First-principles data

At the WC level, W₂IrRh in Cmmm, #65 shows a density of states within about 0.2 eV of the Fermi level of 0.493 states/eV per atom and a mean Fermi velocity of 6.649 10⁵ m/s.

At the r²SCAN level, MgZnO2 in C222 shows a volume of 11.8 Å³ per atom.

At the r²SCAN level, CsRbAuF₆ in Cm, #8 (+1% biaxial strain parallel to (010)) shows a lattice constant a of 11.05 Å, a lattice constant b of 5.993 Å, a density of 5.344 g/cm³, a mean distance to the nearest neighbour of 2.224 Å, a shortest distance from Rb to its first shell of neighbours of 2.954 Å and a strain normal to the (010) plane of -0.677 %.

According to PBEsol, ordered Rb₀.₅Na₁.₅Te in P-3m1, #164 (in the unit cell of RbAg₃Te₂) (remark: without LO-TO splitting) has a top optical phonon of 345 cm⁻¹.

At the HSE06 level, Ti₆O in P-31m, #162 (+1% biaxial strain parallel to (11-20)) shows a calculated band gap of 0.00 eV.

At the r²SCAN+D3(BJ) level, SeTe₂ in P1, #1 (+1% biaxial strain parallel to (001)) (remark: without LO-TO splitting) shows a top optical phonon of 177 cm⁻¹.

According to r²SCAN, Sc₃In₂YN₆ in Amm2, #38 (remark: doubtful) has a mean electron mass of 0.34 electron masses.

At the LDA level, YHBrI in P6₃mc, #186 (-2% [0001] uniaxial strain) shows an energy relative to the unstrained cell of 1.133 meV/atom and a uniaxial stress, positive in tension of -0.752 GPa.

At the PBEsol level, Ti₂NbPd in Fm-3m, #225 shows a volume of 15.6 Å³ per atom.

At the r²SCAN level, W₂Ti in Cmmm, #65 (in the unit cell of W₂Mo) shows a mean distance to the nearest neighbour of 2.725 Å and a mean distance from the Ti site to its 8 nearest neighbours of 2.746 Å.

According to LDA, Hf3O in R-3c has a density of states within about 0.2 eV of the Fermi level of 0.318 states/eV per atom.

When unstrained ZnS (16-layer polytype, P63mc) is measured, the volume is 19.78 Å³/atom (diffraction). According to HSE06, ZnS in P6₃mc, #186 (+1% [1-100] uniaxial strain) has a volume of 20.0 Å³ per atom.

At the LDA level, KNbSe3 in Amm2 shows a calculated band gap of 0.00 eV.

Measurements on Zr2Si (I4/mcm) find a formation enthalpy of -50 kcal/mol (CuAl2 type, 298 K). At the PBEsol level, Zr₂Si in I4/mcm, #140 shows an energy of formation of -0.85 eV per atom.

At the r²SCAN level, HfZr2MoN4 in P2/m shows a volume of 11.5 Å³ per atom.

Experimentally, TiPdSi (Pnma) has a = 6.324, b = 3.779, c = 7.394 Å (quoted from experiment, on the paper's own axes). At the PBEsol level, TiPdSi in Pnma shows a density of 6.984 g/cm³, a mean distance to the nearest neighbour of 2.471 Å, a lattice constant a of 6.284 Å, a lattice constant b of 3.752 Å, a lattice constant c of 7.356 Å and a mean distance from the Pd site to its 12 nearest neighbours of 2.732 Å.

At the SOGGA level, CuCdGaS₃ in Cm, #8 (remark: doubtful) shows a hole mass (harmonic mean over directions) of 0.227 m_e.

At the PBEsol level, AgZn₃InSe₅ in P1, #1 shows a mean electron mass of 0.06 electron masses.

According to HSE06, Lu₄SnC₂Bi in P-6m2, #187 has a calculated band gap of 0.00 eV.

At the PBEsol level, ZrWAlC in P-3m1 shows an elastic constant C33 of 279.2 GPa, an elastic constant C44 of 137.6 GPa, a Poisson's ratio (Hill average) of 0.232, a longitudinal speed of sound in a polycrystal of 6.020 km/s, a transverse speed of sound in a polycrystal of 3.558 km/s and an elastic Debye temperature of 477.3 K.

According to r²SCAN, La₂Rh₂Sb in Immm, #71 has a resistivity at 300 K of 66.2 μΩ cm.

According to LDA, Zr₂Sn₂PtS₁₀ in P-3m1, #164 has a hole mass (harmonic mean over directions) of 1.458 m_e.

According to r²SCAN, ordered InP₀.₅As₀.₅ in P3m1, #156 (+2.4% equibiaxial strain in (0001), other strain components zero) has a mean distance to the nearest neighbour of 2.623 Å, a shortest distance from P to its first shell of neighbours of 2.590 Å and a longest distance from P to its first shell of neighbours of 2.631 Å.

At the SevenNet-l3i5 (machine-learned potential) level, Tl₃IBr₂ in Immm, #71 shows a shear modulus (Hill average) of 4.68 GPa, a Young's modulus (Hill average) of 13.00 GPa, a Poisson's ratio (Hill average) of 0.387, a longitudinal speed of sound in a polycrystal of 2.038 km/s, a transverse speed of sound in a polycrystal of 0.874 km/s and an elastic Debye temperature of 85.55 K.

At the rMS-RPBEl level, Ta₂Pd in P4/nmm, #129 (applied [001]–[100] shear of +2.25%) shows a calculated band gap of 0.00 eV.

At the EAM (force field) level, Fe₂Co₃Ni in P4mm, #99 shows an elastic constant C44 of 104.1 GPa, a Poisson's ratio (Hill average) of 0.347, a longitudinal speed of sound in a polycrystal of 5.077 km/s, a transverse speed of sound in a polycrystal of 2.460 km/s and an elastic Debye temperature of 367.1 K.

According to PBEsol, ordered Sc₀.₂₅Ga₀.₅Al₀.₂₅N in Pmm2, #25 (+1% [100] uniaxial strain) has a volume of 11.9 Å³ per atom.

At the r²SCAN+rVV10 level, YMn₂SnSi in Cmcm, #63 (remark: doubtful: the cells may be in different spin or electronic states, so their differences needn't come from the stated change) shows a volume of 19.5 Å³ per atom.

Experiment gives GeBi2Te4 (R-3m) a volume of 29.61 Å³/atom (diffraction). At the r²SCAN+rVV10 level, GeBi2Te4 in R-3m shows a volume of 32.5 Å³ per atom.

At the PBEsol level, Au3Ag2 in C2/m (-2.4% biaxial strain in the (001) plane) shows a lowest optical phonon at the zone centre (negative if imaginary) of 55.06 cm⁻¹.

At the GW (G₀W₀@r²SCAN) level, GaAl2As3 in I-4m2 (at 1 GPa) shows a calculated smallest direct gap of 2.300 eV.

According to r²SCAN, MoTiSiC₃ in P3m1, #156 has a volume of 12.1 Å³ per atom.